compound & symmetry & system & expt. & method & volume [Å³/atom] \\
\hline
Ca3S2F4 & Pmc21 & - & - & DFT-r2SCAN & 16.4 \\
CoSnTa$_{2}$O$_{8}$ & No. 113 & - & - & r2SCAN+U & 11.6 \\
Hg$_{2}$SnSe$_{4}$ & No. 19 & - & Hg2SnSe4 (I-4): volume 27.55 Å³/atom (diffraction) & r2SCAN+rVV10 & 28.5 \\
Rb$_{2}$MgI$_{4}$ & No. 11 & - & - & DFT-r2SCAN & 46.8 \\
Ba$_{4}$GaAl$_{5}$MoO$_{16}$ & No. 119 & - & - & DFT-PBEsol & 16.9 \\
BiInO$_{3}$ & No. 55 & spin-restricted & BiInO3 (Pna21): volume 13.99 Å³/atom (diffraction) & r2SCANh & 14.2 \\
TiW$_{2}$O$_{8}$ & No. 8 & - & - & r2SCAN+U & 13.4 \\
Sc2MgIr2Sb2 & I-42d & - & - & DFT-r2SCAN & 19.0 \\